Calculated properties

compound	space group	case	expt.	functional	remark	top zone-centre optical mode [cm^-1]
PtS	P42/mmc	-0.8% biaxial strain in the (110) plane	-	optB86b-vdW	without LO-TO splitting	467
trigonal Nb2W3Mo4	P-3m1	biaxial ε∥ = -0.5%, (0001) plane	-	PET-MAD-S 1.6 (machine-learned potential)	without LO-TO splitting	222
orthorhombic CdZn2S2Se	Imm2	-	-	DFT-PBEsol	without LO-TO splitting	314
Al7P2As3Sb2	R3m	+1.5% biaxial strain in the (10-10) plane	-	PET-MAD-S 1.6 (machine-learned potential)	without LO-TO splitting	423
monoclinic CdHg2ZnS4	Cm	uniaxial strain ∥ [100]: -1.5%, transverse dimensions constant	-	DFT (r2SCAN)	without LO-TO splitting	321
zinc-blende cadmium sulphide	-	ε_[111] = +0.8%, uniaxial	CdS (F-43m): highest zone-centre phonon 246 cm⁻¹ (film, 4.1 nm, 100 K, in situ resonant Raman)	DFT (r2SCAN)	without LO-TO splitting	227
tetragonal Nb2MoNi	P4/mmm	-	-	MACE-MPA-0 (machine-learned potential)	without LO-TO splitting	199
Mg2Cd2STe3	Cm	-3.6% biaxial strain in the (001) plane	-	DFT (r2SCAN)	without LO-TO splitting	305
trigonal Hf3ZrS5Te3	P3m1	-	-	rVV10	without LO-TO splitting	299
Cu3AsSe3S	R3m	-	-	DFT-PBEsol	without LO-TO splitting	310
rhombohedral LaCoH6	R-3m	biaxial ε∥ = -1%, (0001) plane	-	DFT-PBEsol	without LO-TO splitting	1932
tetragonal CdIn2SiN4	I-42m	-	-	hybrid DFT (HSE06)	without LO-TO splitting	801
trigonal CaNi2PdZn2	P-3m1	-	-	DFT (r2SCAN)	without LO-TO splitting	246
MoNbAl2	P4/mmm	-	-	PET-OMat-S (machine-learned potential)	without LO-TO splitting	327
monoclinic SrPdIn	C2/m	-	-	PET-OMat-S (machine-learned potential)	without LO-TO splitting	137
hexagonal cesium iodide (CsI)	P6_3/mmc	-	CsI (Pm-3m): highest zone-centre phonon 63.71 cm⁻¹ (measured phonon dispersion)	PET-OMat-S (machine-learned potential)	without LO-TO splitting	65
monoclinic In4SSe	C2/m	biaxial ε∥ = +1%, (001) plane	-	DFT-PBEsol	without LO-TO splitting	182
monoclinic AlIn3P3Sb	Pm	ε_[100] = -2.4%, uniaxial	-	DFT (r2SCAN)	without LO-TO splitting	421
rhombohedral Ti2Pd2GeSi	R3m	-	-	B3LYP	without LO-TO splitting	309
orthorhombic nickel germanide	-	ε_[001] = -1%, uniaxial	-	hybrid DFT (HSE06)	without LO-TO splitting	278
cubic HfCu3	Pm-3m	lattice parameters set to VCu3 values	-	rVV10	without LO-TO splitting	237
rhombohedral Cd2Zn3Se3Te2	R3m	biaxial ε∥ = -0.5%, (11-20) plane	-	PET-OMat-S (machine-learned potential)	without LO-TO splitting	219
monoclinic Ga2AlB3N2P4	Cm	biaxial ε∥ = -0.75%, (001) plane	-	hybrid DFT (HSE06)	without LO-TO splitting	953
Cs5H3F2	C2/m	-2.4% biaxial strain in the (001) plane	-	DFT-PBEsol	without LO-TO splitting	696